Calculated properties

Li₈WO₆ [R-3] was studied in DFT (PBEsol), where its average volume per atom equals 8.5 A^3/atom.
Within DFT (PBEsol), GeSiO4 [Pmn21] is found to have an average volume per atom of 8.6 A^3/atom.
Within DFT (PBE), Mn2SeSO8 [Amm2] (spins ferromagnetic) is found to have an average volume per atom of 13.2 A^3/atom.
Within DFT-LDA, B1 cadmium monoxide is found to have an average volume per atom of 12.4 A^3/atom. Measurements on it find a volume of 12.95 Å³/atom (diffraction).
LiOsCa₂O₆ [Fm-3m] was studied in WC, where its average volume per atom equals 11.1 A^3/atom.
Within PET-MAD-S 1.6 (machine-learned potential), Ag5CuSn2 [Pmm2] is found to have an average volume per atom of 18.1 A^3/atom.
Within PET-OMat-S (machine-learned potential), Ni4SiGe3 [R3] is found to have an average volume per atom of 12.8 A^3/atom.
Within DFT (PBE), CaMnO3 [Pnma] (spins ferromagnetic) is found to have an average volume per atom of 10.6 A^3/atom.
Within DFT (PBEsol), BaSrHfTiO6 [Pmmm] (-2% uniaxial strain along [001]) is found to have an average volume per atom of 13.0 A^3/atom.
Ga4P3As [P-4m2] was studied in DFT (PBE), where its average volume per atom equals 21.5 A^3/atom.
Within r2SCAN meta-GGA, antimony arsenide [R3m] is found to have an average volume per atom of 26.5 A^3/atom. In experiments on SbAs (R-3m), the volume is 25.35 Å³/atom (diffraction).
Within MACE-MPA-0 (machine-learned potential), KNbO₂S [P4mm] (+4.5% (001) biaxial strain) is found to have an average volume per atom of 20.5 A^3/atom.